Computed values

With PET-OMat-S (machine-learned potential), we obtain for monoclinic In4PAs3 (Cm) an enthalpy of formation of -0.23 eV/atom.
With LDA, we obtain for orthorhombic TiGe2SiO8 (Pmmn) (remark: doubtful: it includes the strain energy of another functional's geometry) an enthalpy of formation of -2.65 eV/atom.
Calculations on ScInGa2B4N8 (C2) with PBEsol yield an enthalpy of formation of -0.78 eV/atom.
With LDA, we obtain for monoclinic Zn3Al2Si3N8 (Pm) an enthalpy of formation of -1.19 eV/atom.
Calculations on monoclinic Hg3BiSbS2Cl8 (Cm) with rVV10 yield an enthalpy of formation of -0.85 eV/atom.
With MACE-MPA-0 (machine-learned potential), we obtain for monoclinic In3Ga2Te3Se2 (C2/m) an enthalpy of formation of -0.34 eV/atom.
With PBEsol, we obtain for monoclinic HfMoO5 (Cm) an enthalpy of formation of -2.55 eV/atom.
With PBE+D3(BJ), we obtain for tetragonal Al2AsPO8 (I-4) (remark: doubtful: it includes the strain energy of another functional's geometry) an enthalpy of formation of -2.25 eV/atom.
With PBE, we obtain for 3C-carborundum an enthalpy of formation of -0.24 eV/atom. Experiment gives it a formation enthalpy of -65.3 kJ/mol, or -0.338 eV/atom (cubic, beta, 298.15 K).
Calculations on HfZrN2 (P-6m2) with rSCAN yield an enthalpy of formation of -1.98 eV/atom.
With rev-vdW-DF2, we obtain for CrSeTe (P3m1) an enthalpy of formation of -0.30 eV/atom.
With RPBE, we obtain for monoclinic IrRh5 (C2/m) (remark: doubtful: it includes the strain energy of another functional's geometry) an enthalpy of formation of -0.01 eV/atom.
With PBEsol, we obtain for monoclinic HfZrSe2Te2 (Pm) (remark: doubtful: it includes the strain energy of another functional's geometry) an enthalpy of formation of -1.08 eV/atom.
Calculations on rhombohedral Si2CGe (R3m) with PBE yield an enthalpy of formation of 0.36 eV/atom.
Calculations on orthorhombic Zr3C2N (Immm) with rev-vdW-DF2 (remark: doubtful: it includes the strain energy of another functional's geometry) yield an enthalpy of formation of -1.39 eV/atom.
With LDA, we obtain for monoclinic zirconium trisulphide (P2_1/m) an enthalpy of formation of -1.44 eV/atom. Experimentally, it has a formation enthalpy of -619.8 kJ/mol (powder, assessed value from Chemical Thermodynamics of Zirconium).